Simulation summary

InB3N2Sb2 (P-4m2)
functional: PBEsol
N(E) within ~0.2 eV of E_F: 0.168 states/eV per atom

zinc blende HgS, under uniaxial strain of -0.5% in the [001] direction
functional: r²SCAN
remark: without LO-TO splitting
highest optical phonon frequency at Γ: 159 cm⁻¹
experiment: HgS (F-43m): highest zone-centre phonon = 177 cm⁻¹ (film, optical spectra)

3R-MoS2
functional: PET-MAD-S 1.6+D3(BJ) (machine-learned potential)
lowest zone-center optical phonon frequency (negative if imaginary): 261.8 cm⁻¹

MgO2 (Pa-3), (001) in-plane biaxial strain of -3%
functional: HSE06
V/N: 9.0 Å^3/atom

AgHg2ScSe4 (I-42m)
functional: evGW@r²SCAN
calculated bandgap energy: 1.68 eV

FeV3Nb2 (R-3m), (0001) in-plane biaxial strain of +3%, no out-of-plane cell relaxation
functional: HSE06
remark: without LO-TO splitting
highest optical phonon frequency at Γ: 387 cm⁻¹

Ni2Rh3TiHf2B (Amm2)
functional: WC
N(E) within ~0.4 eV of E_F: 0.483 states/eV per atom

ilmenite-type NbNaO3 (R-3), (0001) in-plane biaxial strain of -2%
functional: PBEsol
strain-induced change in total energy: 9.320 meV atom⁻¹
average in-plane stress (tensile positive): -5.925 GPa

Mg4HfSiO8 (F-43m)
functional: PET-OMat-S (machine-learned potential)
lowest zone-center optical phonon frequency (negative if imaginary): 138.7 cm⁻¹
mean phonon thermal conductivity κ_ph at a temperature of 300 K: 6.454 W/mK
average κ_L at 300 K (isotopically pure): 6.503 W/mK

BiZnLiF6 (P3)
functional: DSH
calculated smallest direct gap: 8.804 eV

PbSrS2O8 (P-3m1)
functional: PBEsol
remark: without LO-TO splitting
highest optical phonon frequency at Γ: 1170 cm⁻¹

V2TiBaO8 (P-3m1)
functional: MS0
remark: doubtful
m_h* (harmonic average over directions): 2.196 m₀

half-Heusler BiMgLi
functional: PET-OMAD-S (machine-learned potential)
remark: without LO-TO splitting
highest optical phonon frequency at Γ: 251 cm⁻¹

N2Se3O (Cc)
functional: HISS+SOC
calculated smallest direct gap: 2.604 eV

NdCsS2 (P63/mmc), (0001) in-plane biaxial strain of -1.5%
functional: PBEsol
net magnetic moment μ: 0.75 Bohr magnetons per atom

PbSi7C2Ge6 (Imm2), under uniaxial strain of -0.8% in the [001] direction
functional: r²SCAN+rVV10
N(E) within ~0.4 eV of E_F: 0.191 states/eV per atom